Q: What does SOGGA give for Li6PO5Br (F-43m) (on the lattice of Li6PO5Cl) (remark: without LO-TO splitting)?
A: The maximum zone-center phonon frequency (no LO-TO splitting) is 1016 1/cm.

Task: estimate the r2SCAN+D3(BJ) result for PtSnTe3S (P3m1, no. 156) (+1% [11-20] uniaxial strain) (remark: without LO-TO splitting).
Answer: maximum zone-center phonon frequency (no LO-TO splitting) 248 1/cm

Q: What does PET-OMat-S (machine-learned potential) give for MgCuNi2C (P4/mmm) (remark: without LO-TO splitting)?
A: The maximum zone-center phonon frequency (no LO-TO splitting) is 604 1/cm.

Q: What does DFT-r2SCAN give for ordered AlAs0.2Sb0.8 (R3m, no. 160) (biaxially strained by -2.4% in the (0001) plane) (remark: without LO-TO splitting)?
A: The maximum zone-center phonon frequency (no LO-TO splitting) is 369 1/cm.

Q: What does DFT-HSE06 give for intermetallic MnCo (Pmma, no. 51) (at 4 GPa) (remark: without LO-TO splitting)?
A: The maximum zone-center phonon frequency (no LO-TO splitting) is 334 1/cm.

Q: What does DFT (LDA) give for intermetallic TiCu2Ir (Fm-3m, no. 225) (remark: without LO-TO splitting)?
A: The maximum zone-center phonon frequency (no LO-TO splitting) is 237 1/cm.

Q: What does DFT-HSE06 give for scandium cadmium aluminum oxide (ScCd3AlO6) (R3m, no. 160) (remark: without LO-TO splitting)?
A: The maximum zone-center phonon frequency (no LO-TO splitting) is 729 1/cm.

Task: estimate the DFT-HSE06 result for 3R-CuInO2 (strained +1.2% in shear between [11-20] and [1-100]) (remark: without LO-TO splitting).
Answer: maximum zone-center phonon frequency (no LO-TO splitting) 675 1/cm
In the lab, unstrained CuInO2 (3-layer polytype, R-3m) shows a highest zone-centre phonon of 678 cm⁻¹ (powder, Raman).

Q: What does rVV10 give for vanadium molybdenum tantalum sulfide (VMo2TaS8) (Pmm2, no. 25) (strained +3% in shear between [010] and [100]) (remark: without LO-TO splitting)?
A: The maximum zone-center phonon frequency (no LO-TO splitting) is 404 1/cm.

Q: What does DFT-PBEsol give for YHg2 (P6/mmm) (remark: without LO-TO splitting)?
A: The maximum zone-center phonon frequency (no LO-TO splitting) is 136 1/cm.

Q: What does PET-MAD-S 1.6 (machine-learned potential) give for Sn2Si3C4Ge (P3m1) (+0.5% uniaxial strain along [11-20]) (remark: without LO-TO splitting)?
A: The maximum zone-center phonon frequency (no LO-TO splitting) is 862 1/cm.

Task: estimate the DFT-PBEsol result for ordered In0.25Al0.75P0.5As0.5 (P-4m2, no. 115) (-1% [110] uniaxial strain) (remark: without LO-TO splitting).
Answer: maximum zone-center phonon frequency (no LO-TO splitting) 420 1/cm

Q: What does PET-OMat-S (machine-learned potential) give for beryllium zinc sulfide (BeZnS2) (P-4m2, no. 115) (remark: without LO-TO splitting)?
A: The maximum zone-center phonon frequency (no LO-TO splitting) is 552 1/cm.

Task: estimate the DFT-r2SCAN result for Ba2LaSbO6 (Fm-3m, no. 225) (remark: without LO-TO splitting).
Answer: maximum zone-center phonon frequency (no LO-TO splitting) 750 1/cm

Task: estimate the MACE-MPA-0 (machine-learned potential) result for intermetallic Ti3Al5 (Fmm2, no. 42) (remark: without LO-TO splitting).
Answer: maximum zone-center phonon frequency (no LO-TO splitting) 292 1/cm

Q: What does DFT-PBEsol give for KH2I (Pmmn) (remark: without LO-TO splitting)?
A: The maximum zone-center phonon frequency (no LO-TO splitting) is 4194 1/cm.

Task: estimate the rev-vdW-DF2 result for ordered BiOBr0.5I0.5 (P4mm, no. 99) (remark: without LO-TO splitting).
Answer: maximum zone-center phonon frequency (no LO-TO splitting) 438 1/cm

Task: estimate the DFT-r2SCAN result for Ga2Al2BAs5 (R3m, no. 160) (remark: without LO-TO splitting).
Answer: maximum zone-center phonon frequency (no LO-TO splitting) 640 1/cm

Task: estimate the WC result for stannite-type Ag2ZnSnS4 (biaxially strained by +0.5% in the (001) plane) (remark: without LO-TO splitting).
Answer: maximum zone-center phonon frequency (no LO-TO splitting) 329 1/cm

Task: estimate the DFT-HSE06 result for lutetium titanium oxide (Lu2Ti2O7) (C2/m, no. 12) (+3% [001] uniaxial strain) (remark: without LO-TO splitting).
Answer: maximum zone-center phonon frequency (no LO-TO splitting) 858 1/cm

Task: estimate the PET-MAD-S 1.6 (machine-learned potential) result for ordered Nb2BSn0.5Ge0.5 (P-6m2, no. 187) (remark: without LO-TO splitting).
Answer: maximum zone-center phonon frequency (no LO-TO splitting) 631 1/cm

Q: What does HSE12 give for A7 Sb (+1% biaxial (11-20) strain at constant perpendicular cell length) (remark: without LO-TO splitting)?
A: The maximum zone-center phonon frequency (no LO-TO splitting) is 173 1/cm.
Experimentally, unstrained Sb (rhombohedral beta-phase (grey arsenic type), R-3m) has a highest zone-centre phonon of 149.2 cm⁻¹ (Raman spectroscopy).

Q: What does DFT-HSE06 give for CaAg (Cmcm) (remark: without LO-TO splitting)?
A: The maximum zone-center phonon frequency (no LO-TO splitting) is 169 1/cm.

Q: What does PET-OMat-S+D3(BJ) (machine-learned potential) give for MgBiSbF12 (P1, no. 1) (biaxially strained by +3% in the (001) plane) (remark: without LO-TO splitting)?
A: The maximum zone-center phonon frequency (no LO-TO splitting) is 668 1/cm.